We ran r2SCAN on a neutral vacant C site in cubic NbC (C-rich chemical potentials) and found that its formation enthalpy is 0.23 eV.
We ran r2SCAN+rVV10 on Rh2CuSb (I4/mmm) and found that its volume per atom is 14.5 Å³ per atom.
When the (131) surface of ScWB3 (Cmcm) is calculated with r2SCAN, the Ead (intact CO2, r2SCAN) is -2.33 eV.
We ran r2SCAN on Mg6Ni (111) (Cmcm) (spin-paired calculation) and found that its surface energy per unit area is 0.87 J m⁻².
We ran r2SCAN on ScBr (R-3m) and found that its formation energy from the elements is -1.32 eV/atom.
We ran r2SCAN+rVV10 on ScHf5N5 (C2/m) and found that its volume per atom is 12.5 Å³ per atom.
When the (11-20) surface of ZnAlSbTe (R3m) is calculated with r2SCAN+rVV10, the ionization potential (semilocal DFT) is 5.15 eV and the electron affinity at the semilocal level is 3.52 eV.
We ran HSE06 with spin-orbit coupling on HgCdTeS (R3m) and found that its bandgap calculated using HSE06 with SOC is 0.00 eV and its E_inv (HSE06, negative for inverted bands) is 0.01 eV.
When stannite Cu2CdSnSe4 is calculated with HSE06, the computed Eg is 0.61 eV. When it is measured, the band gap is 0.89 eV.
We ran r2SCAN on Hf2TaC2 (010) (C2/c) and found that its work function Φ is 2.73 eV.
When glaserite-type K3ScV2O8 is calculated with a search for hops corrected in HSE06 (with a learned potential, which alone relaxed some or all structures), the HSE06-calculated migration energy Em of Cu_i along the easiest route is 0.577 eV.
When Ca2TiSnO6 (P21/c) is calculated with HSE06, the formation energy from the elements is -2.78 eV/atom.
When interstitial Be in Ni2GeSi (P21/m) is calculated with r2SCAN (remark: sensitive to the k-mesh), the binding energy of a single interstitial Be atom is -0.82 eV.
When the (010) surface of orthorhombic Ba2SiO4 (Pnma) is calculated with r2SCAN, the ionization potential (semilocal DFT) is 5.48 eV and the electron affinity at the semilocal level is 0.08 eV.
When K2CoV2O7 (P-421m) is calculated with r2SCAN+U, the bulk modulus K is 42 GPa.
When CaGa4O7 (C2/c) is calculated with r2SCAN, the separation ΔE between the top valence band and the next lower band at the hole band edge is 0.31 eV, the smallest energy separation to the next band among states near the valence band maximum is 0.23 eV and the abs(Ev↑ − Ev↓) is 0.00 eV.